Computed values

PET-OMAD-S (machine-learned potential) predicts that a nanosheet of Ga1 In2 Se3 has an E_form of -0.5 eV per atom.
MACE-MPA-0 (machine-learned potential) gives wurtzite CdS in P63mc an average volume per atom of 26 Å3/atom. In the lab, it shows a volume of 25.12 Å³/atom (diffraction).
PBEsol predicts that a (110)-oriented surface of zinc blende boron antimonide (film thickness 9.3 Å) (remark: doubtful: it includes the strain energy of another functional's geometry) has a specific surface energy of 1.4 J m⁻².
HSEsol gives a (11-20)-oriented surface of trigonal Cd2 Hg1 S2 Te1 in P3m1 (film thickness 6.4 Å) an ionization potential (IP) of 6.2 eV.
PBEsol predicts that the (010) surface of BaSnS2 in P21/c (18.0 Å film) has an ionization potential (IP) of 3.7 eV.
PBEsol predicts that a Zn atom occupying an Al lattice site in monoclinic Al1 B1 Mo1 in C2/c (substituted fraction x = 1/10) has a substitutional energy of 0.4 eV.
PBE+rVV10L predicts that a sheet of BiSbTe3 in R3m (1 layer) (remark: doubtful: it includes the strain energy of another functional's geometry) has an E_form of -0.1 eV per atom.
PBEsol gives a neutral S-on-Se antisite (site 3 of 3) in monoclinic Cd2 S1 Se3 Zn2 in Pm (32-atom cell, μi = μi(pure element)) a defect formation energy of -0.1 eV.
PBEsol predicts that an In atom occupying an Al lattice site in triclinic Al1 Ga1 O3 in P-1 (substituted fraction x = 1/6) (remark: doubtful) has a substitutional energy of 4.1 eV.
PBEsol predicts that a Cr atom occupying a vanadium lattice site in monoclinic Si4 Ti1 V1 in P21/m (substituted fraction x = 1/4) (remark: doubtful: it includes the strain energy of another functional's geometry) has a substitutional energy of 0.9 eV.
MACE-MPA-0 (machine-learned potential) predicts that tetragonal Al8 Co1 Cu2 Ru1 in I4/mmm has a G_VRH of 60.50 GPa, a Young's modulus (Voigt–Reuss–Hill average) of 154.2 GPa and a Γ-point frequency of the computational cell's topmost phonon branch of 392.3 cm^-1.
PBEsol predicts that a neutral Mg interstitial in rhombohedral Cd3 Mg1 Se4 in R-3m (32-atom cell, μi = μi(pure element)) has a defect formation energy of 0.1 eV.
HSE06@PBE gives a nanosheet of rhombohedral gallium(II) telluride in R3m (number of layers: 2) an electron affinity χ of 3.7 eV.
SCAN gives a N atom occupying an O lattice site (2-fold site) in monoclinic Cu2 In1 La1 O4 in C2/m (25% N-doped, at a (001) biaxial strain of +2% (ordered structure's axes)) a net spin magnetization integrated over the cell of 1 μB and a largest local spin magnetic moment μ_spin of 0.411 μB.
PBE predicts that trigonal Al1 C1 Nb1 Ti1 in P-3m1 has a calculated bandgap of 0.0 eV.
WC predicts that an O atom occupying a N lattice site (site 2 of 3) in rhombohedral Hf1 N5 Ti4 in R-3m (20% O doping) has a N(E) within ~0.4 eV of EF of 0.425 states/eV per atom.